Calculated properties

Compound & Symmetry & Case & Functional & Remark & Result & experiment \\
\hline
rutile-type RuO$_2$ & - & -0.5% strain applied along the [001] axis & optB88-vdW & without LO-TO splitting & highest zone-center phonon 696 cm⁻¹ & unstrained RuO2 (rutile, P42/mnm): highest zone-centre phonon = 716 cm⁻¹ (single crystal, B2g, highest of Raman-active modes only, Raman scattering) \\
GdRu2 & Fd-3m & +1.2% biaxial strain in the (001) plane & DFT-LDA & - & volume 17.1 Å³ per atom & - \\
β-Ge$_3$N$_4$ & P6$_3$/m & - & r2SCAN+D3(BJ) & doubtful & hole mass (harmonic mean over directions) 6.154 m_e & - \\
tetragonal Al$_2$IrTa & I$\bar{4}$m2 & +2.4% strain applied along the [110] axis & revTPSS & - & density of states at the Fermi level 0.569 states/eV per atom; mean Fermi velocity 3.423 10⁵ m/s & - \\
LuSc3AlN5 & R3m & - & MACE-MPA-0 (machine-learned potential) & - & lowest optical phonon at the zone centre (negative if imaginary) 105.8 cm⁻¹ & - \\
GaBCO & - & ultrathin sheet, at the lattice parameters of AlBCO & SevenNet-l3i5 (machine-learned potential) & without LO-TO splitting & highest zone-center phonon 1059 cm⁻¹ & - \\
tetragonal ordered HgS$_{0.5}$Se$_{0.5}$ & P$\bar{4}$m2 & - & GGA-PBE & without LO-TO splitting & highest zone-center phonon 209 cm⁻¹ & - \\
trigonal As$_3$GaN$_4$ & P3m1 & - & PBE+D3 & doubtful: it includes the strain energy of another functional's geometry & formation energy 0.54 eV per atom & - \\
Ba2CoMoO6 & Fm-3m & - & HSE06 hybrid DFT & - & largest spin moment on one atom 2.735 μB & ordered moment = 2 μB (for Co, 4 K, neutron diffraction) \\
trigonal Si$_3$As$_4$ & P31c & - & PET-OMat-S (machine-learned potential) & without LO-TO splitting & highest zone-center phonon 404 cm⁻¹ & - \\
orthorhombic VCoAg$_2$F$_7$ & Imma & - & PBE+U & - & formation energy -2.27 eV per atom & - \\
hexagonal perovskite NiRbCl$_3$ & - & - & GGA-PBE & doubtful & hole mass (harmonic mean over directions) 1.727 m_e & - \\
hexagonal HfC & P6$_3$mc & - & PET-OMAD-S (machine-learned potential) & - & volume 14.5 Å³ per atom & - \\
tetragonal SnNaO$_3$ & P4mm & - & SevenNet-0 (machine-learned potential) & without LO-TO splitting & highest zone-center phonon 593 cm⁻¹ & - \\
Hf4Zr2SiGeO16 & P-4m2 & - & GGA-PBEsol & - & electron effective mass 0.53 electron masses & - \\
tetragonal ordered CuGe$_{0.5}$Sn$_{0.5}$O$_2$ & P4mm & at the lattice parameters of Cu$_2$CdSnO$_4$ & vdW-DF-C09 & - & density of states within about 0.2 eV of the Fermi level 0.404 states/eV per atom & - \\